How well do first-principles methods describe La3Sn5 (Cmcm)?

Band gap. Calculations give 0.00 eV with r²SCAN and 0.00 eV with PBE. In the lab it is 0 eV (metallic, no gap).